Calculated properties

compound & symmetry & system & theory & remark & result & measured \\
\hline
ZrReB₄ & P6̄m2 & - & DFT (LDA) & - & density of states within about 0.4 eV of the Fermi energy 0.296 states/eV per atom & - \\
HfTi₆C₇ & R3̄m & - & BLYP & - & density of states within about 0.4 eV of the Fermi energy 0.161 states/eV per atom & - \\
HfZrN & Pm & - & DFT-r2SCAN & - & density of states within about 0.4 eV of the Fermi energy 0.413 states/eV per atom & - \\
NbW₂MoSe₈ & Pmm2 & - & DFT (LDA) & doubtful & density of states within about 0.4 eV of the Fermi energy 0.266 states/eV per atom & - \\
HfV3O8 & Pmm2 & - & DFT-PBE & - & density of states within about 0.4 eV of the Fermi energy 0.410 states/eV per atom; spin polarization P close to the Fermi level 95.38 %; largest atomic spin magnetic moment 1.236 μB & - \\
Pb₆Si₅C & P3m1 & on the lattice of Sn6Si5C & DFT (LDA) & - & density of states within about 0.4 eV of the Fermi energy 0.418 states/eV per atom & - \\
WFeCo₂P₂ & Pmc2₁ & -4.5% biaxial strain in the (001) plane, other dimensions held & DFT-PBE & - & density of states within about 0.4 eV of the Fermi energy 0.697 states/eV per atom; spin polarization P close to the Fermi level -9.35 %; largest atomic spin magnetic moment 1.746 μB; mean biaxial stress (tension positive) -32.24 GPa & - \\
Sr₃TiMoO₇ & I4mm & -1.6% uniaxial strain along [100] & DFT-PBEsol & - & density of states within about 0.4 eV of the Fermi energy 0.206 states/eV per atom; elastic strain energy 3.182 meV/atom; longitudinal stress in uniaxial tension (+) or compression (−) -4.909 GPa & - \\
Mo3ReS8 & P-6m2 & - & DFT (LDA) & - & density of states within about 0.4 eV of the Fermi energy 0.257 states/eV per atom & - \\
Hf₃MoN₄ & Pmn2₁ & +2.4% uniaxial strain along [001] & DFT (LDA) & - & density of states within about 0.4 eV of the Fermi energy 0.394 states/eV per atom; elastic strain energy 8.874 meV/atom; longitudinal stress in uniaxial tension (+) or compression (−) 10.68 GPa & - \\
L12 Fe₃Ga & - & spins ferromagnetic & DFT-PBE & - & density of states within about 0.4 eV of the Fermi energy 0.593 states/eV per atom; spin polarization P close to the Fermi level -36.19 %; largest atomic spin magnetic moment 2.372 μB & Fe3Ga (Fm-3m): ordered moment 1.7 μB (for Fe) \\
HfVO₄ & P2₁/c & - & DFT-PBE & doubtful & density of states within about 0.4 eV of the Fermi energy 0.416 states/eV per atom; spin polarization P close to the Fermi level 97.77 % & - \\